When YPd2Al (P63/mmc) is calculated with HSE06, the stiffness matrix element C33 is 147.8 GPa, the stiffness matrix element C44 is 36.11 GPa, the polycrystalline Poisson's ratio ν (Hill average) is 0.360, the isotropic aggregate VP is 4.579 km s⁻¹, the shear sound speed (polycrystalline) is 2.139 km s⁻¹ and the Debye temperature from elastic constants is 269.8 K.

We ran HSE06+BSE on SrO (strontium oxide) (P6_3/mmc, hexagonal) (+2% biaxial strain in the (11-20) plane) and found that its reflectivity R(λ = 589 nm) is 12.63 % and its index of refraction at 589 nm is 2.103. In experiments on unstrained SrO (rock-salt, Fm-3m), the refractive index is 1.88 (at 535 nm).

When Rh5Ni intermetallic (P-3m1, trigonal) is calculated with HSE06, the calculated band gap is 0.00 eV.

When CoCd2 intermetallic (Fddd, orthorhombic) is calculated with r²SCAN, the net spin moment is 0.44 μB/atom.

When ScNi2TaO6 (scandium nickel tantalum oxide) (R3, rhombohedral) is calculated with PET-OMat-S (machine-learned potential), the stiffness matrix element C44 is 78.05 GPa, the polycrystalline Poisson's ratio ν (Hill average) is 0.308, the isotropic aggregate VP is 6.461 km s⁻¹, the shear sound speed (polycrystalline) is 3.400 km s⁻¹ and the Debye temperature from elastic constants is 506.7 K.

We ran r2SCAN+D3(BJ) on AuC2N3 (Cmcm, orthorhombic) and found that its electron effective mass m* is 0.27 m0.

We ran PET-OMat-S (machine-learned potential) on TiAg2Al intermetallic (P4/mmm, tetragonal) and found that its stiffness matrix element C44 is 64.45 GPa, its polycrystalline Poisson's ratio ν (Hill average) is 0.366, its isotropic aggregate VP is 4.473 km s⁻¹, its shear sound speed (polycrystalline) is 2.059 km s⁻¹ and its Debye temperature from elastic constants is 268.9 K.

When FeSO4 (ferrous sulfate) (C2/c, monoclinic) (on the lattice of CuSO4) is calculated with WC, the net spin moment is 0.67 μB/atom.

When rock-salt SnS (Fm-3m) (at 4.5 GPa) is calculated with MACE-MPA-0 (machine-learned potential), the volume per atom is 23.5 A^3/atom. Experiment gives SnS (Fm-3m) at ambient pressure a volume of 24.39 Å³/atom (diffraction).

We ran r2SCAN+D3(BJ)-ATM on TiNb15 (Pm-3m) and found that its density of states within about 0.4 eV of the Fermi energy is 1.397 states/eV per atom.

When Nb2MoRu4Ag intermetallic (P4/mmm, tetragonal) (-1% biaxial strain in the (001) plane) is calculated with r²SCAN, the out-of-plane strain ε⊥ for the (001) orientation is 1.953 %.

We ran PBEsol on Sr8Ir4CoPd3 intermetallic (R3m, rhombohedral) and found that its density of states within about 0.4 eV of the Fermi energy is 0.757 states/eV per atom, its spin polarisation in the vicinity of the Fermi level is -18.91 % and its max. atomic spin moment ms is 1.469 μB.

When Ta3Ni intermetallic (Pm-3n, cubic) is calculated with EAM (force field) (remark: without LO-TO splitting), the highest-frequency Γ mode without LO–TO splitting is 242 cm^-1.

We ran PBEsol on CoNiAg2 intermetallic (P-6m2, hexagonal) and found that its net spin moment is 0.50 μB/atom.

When MgZrCu4 intermetallic (F-43m, cubic) is calculated with PBEsol, the enthalpy of formation is -0.16 eV atom⁻¹.

When Al5N3PAs (Imm2, orthorhombic) is calculated with OFR2, the density of states within about 0.2 eV of the Fermi energy is 0.036 states/eV per atom.